compound  symmetry  case  method  remark  formation energy [eV per atom]  observed
WTiSi  Pnma  -  DFT-LDA  doubtful: it includes the strain energy of another functional's geometry  -0.60  -
HgCdSeTe  Cm  -  DFT-LDA  doubtful: it includes the strain energy of another functional's geometry  -0.25  -
MoTa$_{2}$Ti$_{6}$  P$\bar{3}$  -  DFT (PBEsol)  -  0.01  -
AgPt$_{8}$  P$\bar{3}$1m  -  DFT (r2SCAN)  -  0.01  -
Ga$_{2}$InMg$_{9}$  P4/mmm  -  DFT (PBEsol)  -  -0.08  -
Hg$_{5}$ZnTe$_{6}$  P31m  -  MACE-MPA-0+D3(BJ) (machine-learned potential)  -  -0.14  -
Y$_{3}$La$_{3}$PSb$_{5}$  P1  -  TM  doubtful: it includes the strain energy of another functional's geometry  -1.29  -
SnAlIrCd  Cmc2$_{1}$  -  DFT (PBEsol)  -  -0.30  -
V$_{3}$TaTe$_{8}$  R$\bar{3}$m  -  MACE-MPA-0 (machine-learned potential)  doubtful: it includes the strain energy of another functional's geometry  -0.34  -
Sn$_{2}$RhNiLa  P4/nmm  -  DFT (r2SCAN)  -  -0.72  -
GaGeSe  R$\bar{3}$m  -  r²SCAN+D3(BJ)  -  -0.45  -
CsMnF4  P4/n  -  DFT (PBEsol)  -  -2.64  -
Zn$_{6}$Ag$_{5}$Au  C2/m  -  DFT (r2SCAN)  -  -0.07  -
SnSbTe$_{3}$  P2$_{1}$/m  2D slab, 1-layer slab  DFT-LDA  doubtful: it includes the strain energy of another functional's geometry  -0.08  -
RuOs3Te4Se4  C2/m  -  PET-MAD-S 1.6 (machine-learned potential)  -  -0.20  -
Sc3PdAg2  P4/mmm  -  vdW-DF-C09  doubtful: it includes the strain energy of another functional's geometry  -0.52  -
BeZn3SeTe3  Cm  -  hybrid DFT (HSE06)  -  -0.62  -
lautite (CuAsS)  -  -  vdW-DF3-opt2  doubtful: it includes the strain energy of another functional's geometry  -0.22  formation enthalpy = -64.3 kJ/mol (at 298 K, by electromotive force measurements)
Nb$_{3}$Ta$_{2}$Ge  Cmmm  -  DFT-LDA  doubtful: it includes the strain energy of another functional's geometry  -0.13  -
Hg$_{3}$ZnCd$_{2}$S$_{5}$Te  P1  -  DFT-LDA  doubtful: it includes the strain energy of another functional's geometry  -0.43  -
monoclinic VTe$_{2}$  -  -  rVV10  -  -0.25  -
W3B2  P4/mbm  -  optPBE-vdW  doubtful: it includes the strain energy of another functional's geometry  -0.22  -
ZrSc$_{2}$YSb$_{2}$  I4mm  -  DFT (PBEsol)  -  -0.80  -
NiPt$_{2}$Co  I4/mmm  -  PET-OMat-S (machine-learned potential)  -  -0.10  -
SnGeO$_{3}$  R$\bar{3}$  -  vdW-DF  -  -1.47  -
VCsN$_{2}$  Fd$\bar{3}$m  -  vdW-DF-cx  -  -1.22  -
Cu3AgBr2Cl6  Cm  -  r²SCAN+D3(BJ)  -  -0.66  -
AlGa$_{3}$La  I4mm  -  DFT (r2SCAN)  -  -0.53  -
In$_{3}$Ag$_{2}$Au$_{5}$  C2/c  -  DFT (PBEsol)  -  -0.11  -
BiTl$_{2}$NaI$_{6}$  R3  -  hybrid DFT (HSE06)  -  -0.85  -
Pd$_{2}$Pu  Fd$\bar{3}$m  -  SevenNet-0 (machine-learned potential)  -  -0.17  -
Ta$_{2}$Hf$_{2}$S$_{3}$Se$_{5}$  Pm  2D slab, 1-layer slab  rev-vdW-DF2  -  -1.11  -